First-principles data

When neutral interstitial hydrogen in MoVS₂Se₂ (P3m1) (24-atom cell, μi = μi(pure element)) is calculated with optB86b-vdW (remark: doubtful: it includes the strain energy of another functional's geometry), the defect formation enthalpy ΔHf is -0.05 eV.
When Ga2Al2Sb3As (Fmm2) is calculated with PBEsol (remark: doubtful: the gap is so narrow that the bands may be inverted), the effective mass of electrons is 0.11 mₑ.
When NbSe₂ (P6₃/mmc) is calculated with LDA (remark: doubtful: it includes the strain energy of another functional's geometry), the ΔEf is -0.89 eV/atom.
We ran PBEsol on a neutral O interstitial in Al2O3 (R-3) (40-atom cell, O-rich) and found that its defect formation enthalpy ΔHf is 3.12 eV.
We ran LDA on a (010)-cut slab of TaWSi₄ (approximately 8 Å in thickness, {001}-oriented with respect to the parent tetragonal axes) (remark: doubtful) and found that its electronic density of states near the Fermi level (within about 0.2 eV) is 0.387 states/eV per atom.
When the CoNiSi₂(001) surface (P2₁) (8.8 Å thin film) is calculated with PW91, the electronic density of states near the Fermi level (within about 0.2 eV) is 0.484 states/eV per atom.
When the L10 NiFe(110) surface (P4/mmm) (5.2 Å thin film) is calculated with PBEsol, the E_vac − EF is 4.81 eV.
In experiments on TiB2 (P6/mmm), the volume is 8.55 Å³/atom (diffraction). When AlB2-type TiB₂ (P6/mmm) is calculated with PBE, the cell volume per atom is 8.6 Å^3/atom.
We ran PET-OMat-S (machine-learned potential) on RuNiAl₃ (I4mm) and found that its VRH shear modulus G is 89.66 GPa, its Young's modulus E in the Hill approximation is 226.2 GPa, its elastic constant C11 is 248.9 GPa, its elastic constant C12 is 127.8 GPa, its elastic constant C13 is 102.5 GPa and its elastic constant C33 is 258.5 GPa.
We ran PBE+D3(BJ) on a neutral sulfur-on-tungsten antisite (site 1 of 2) in SnW₂MoS₈ (P3m1) (36-atom supercell) and found that its mean outward NN displacement Δr around the defect is 0.066 Å and its largest displacement of a host atom is 0.117 Å.
When the ferroelectric NaNO₂(010) surface (8.1 Å thin film) is calculated with BLYP, the conduction band minimum below the vacuum level is 4.04 eV.
We ran PBE+D3(BJ) on a two-dimensional crystal of BiSbS₃ (Cm) (2 monolayers) and found that its conduction band minimum below the vacuum level is 5.04 eV.
We ran PBEsol on the Mg₃Li₂Au(10-10) surface (P-3m1) (8.0 Å thin film) and found that its surface formation energy is 0.89 J/m2.
When a neutral arsenic-on-phosphorus antisite in CdTiPAs (R3m) (biaxially strained by +1% in the (0001) plane (ordered-cell indices), supercell of 32 atoms, chemical potentials of the pure elements) is calculated with LDA (remark: doubtful: it includes the strain energy of another functional's geometry), the defect formation enthalpy ΔHf is 0.12 eV.
We ran PBEsol on Ag substituting for Hg in Cd2HgTe3 (P3m1) (1 in 4) and found that its lattice parameter along the a axis is 4.566 Å, its unit-cell edge length c is 11.25 Å, its average distance from the impurity site to the 4 nearest atoms is 2.725 Å and its relative change in volume per atom is -1.469 %.
When the PtNiSi₂(100) surface (Pmn2₁) (5.3 Å thin film) is calculated with PBEsol, the surface formation energy is 1.85 J/m2.
When the ordered Mg₀.₅Zn₀.₅O(010) surface (Pmc2₁) (5.6 Å thin film) is calculated with PBEsol, the conduction band minimum below the vacuum level is 3.36 eV.
We ran r2SCAN on Zn₃Se₂S (Imm2) and found that its calculated Eg is 2.07 eV.
When a two-dimensional crystal of ZrPtSe₂Te₂ is calculated with PBEsol (remark: doubtful), the conduction band minimum below the vacuum level is 4.52 eV.
When ordered WGe₀.₅Si₁.₅ (Amm2) is calculated with PBE, the lattice parameter along the a axis is 4.606 Å, the lattice parameter b is 4.610 Å, the unit-cell edge length c is 7.971 Å, the mass density is 10.29 g cm⁻³, the nearest-neighbor distance averaged over all atoms is 2.627 Å and the shortest interatomic distance is 2.604 Å.
We ran PBE on Cs2PdHgI3Cl3 (Fmm2) and found that its average electronic part of the relative permittivity is 5.036 and its n∞ (orientational average) is 2.244.
When corundum-type Ti₂O₃ is calculated with GFN1-xTB (tight binding), the electronic density of states near the Fermi level (within about 0.4 eV) is 1.416 states/eV per atom.
When nitrogen at the carbon position (5-fold site) in InAl₃C₃ (P-6m2) (4.76% N-doped) is calculated with LDA, the electronic density of states near the Fermi level (within about 0.4 eV) is 0.238 states/eV per atom.
When IrPd (P4/mmm) is calculated with LDA, the cell volume per atom is 13.9 Å^3/atom.